Calculated properties

crystal, space group, system, observed, functional, remark, result
C28H26Si2, P-1, -, -, GLLB-SC, doubtful, hole effective mass mh* harmonically averaged over directions 3.449 m₀
Pb₂FeTaO₆ (lead iron tantalum oxide), P4/mmm, -, -, HSE06, not the ground state, total magnetic moment per atom 0.50 Bohr magnetons per atom
CsHBr₂, I4/mcm, -, -, HSE06, -, electron effective mass m* 0.37 m₀
Ag₃SO₄F, P4̄3m, -, -, LDA, -, formation energy from the elements -1.05 eV atom⁻¹
VBi₂AsO₈, I4̄, -, -, r²SCAN, -, electron effective mass m* 2.24 m₀
Mg2SnCdSe4, C2/m, -, -, r²SCAN, -, calculated electronic band gap 0.56 eV
NiCr₂S₄ (nickel chromium sulfide), Fd3̄m, -, -, PET-OMat-S (machine-learned potential), -, lowest ω_opt(Γ) (< 0 if imaginary) -58.18 cm^-1
paramelaconite (Cu₄O₃), -, -, "ordered moment = 0.46 μB (single crystal, for Cu, single-crystal neutron diffraction)", r²SCAN, -, maximum atom-resolved spin moment 0.627 μ_B
Bi₃Sb₂Te₂, C2/m, -, -, LDA, -, calculated electronic band gap 0.00 eV
GeSe₂, Fdd2, -1.2% biaxial strain in the (100) plane, -, PET-OMat-S+D3(BJ) (machine-learned potential), -, strain energy 1.100 meV/atom; mean biaxial stress (tension positive) -0.522 GPa
Hg2Cd4S3Se3, P3m1, at 3 GPa, -, MACE-MPA-0 (machine-learned potential), -, V/N 26.9 Å³/atom
MnZn₂ intermetallic, P4/mmm, -, -, PBEsol, not the ground state, density ρ 6.394 g cm⁻³; avg. NN distance rNN 2.509 Å; a 4.242 Å; unit-cell parameter c 2.680 Å; mean distance d_avg of the 10 nearest atoms from the Zn site 2.739 Å
LiCN, Pmmn, -, -, DD-r2SCANH, -, calculated lowest direct band-gap energy E_dir 8.696 eV
Co₃Pd intermetallic, Imm2, -, -, WC, -, total magnetic moment per atom 1.37 Bohr magnetons per atom
FePtB₂ (iron platinum boride), Amm2, -, -, r2SCAN+rVV10, -, D(E) averaged from about 0.2 eV below to about 0.2 eV above EF 0.294 states/eV per atom; mean magnitude of the group velocity on the Fermi surface 4.303 10⁵ m/s; spin polarisation in the vicinity of the Fermi level -16.72 %; maximum atom-resolved spin moment 1.749 μ_B
Ba₂Ga₃Al₄Ge (barium gallium aluminum germanide), P4̄m2, -, -, r²SCAN, -, V/N 22.8 Å³/atom